Computed values

We ran CAM-B3LYP on C2HgN2O2 in Cmce (at 3 GPa) and found that its calculated band-gap energy is 7.95 eV. Experimentally, C2HgN2O2 (Cmce) at ambient pressure has an optical gap of 4.4 eV (optical measurement). We ran r2SCAN meta-GGA on NaBaCoH6 in F-43m and found that its calculated band-gap energy is 2.43 eV.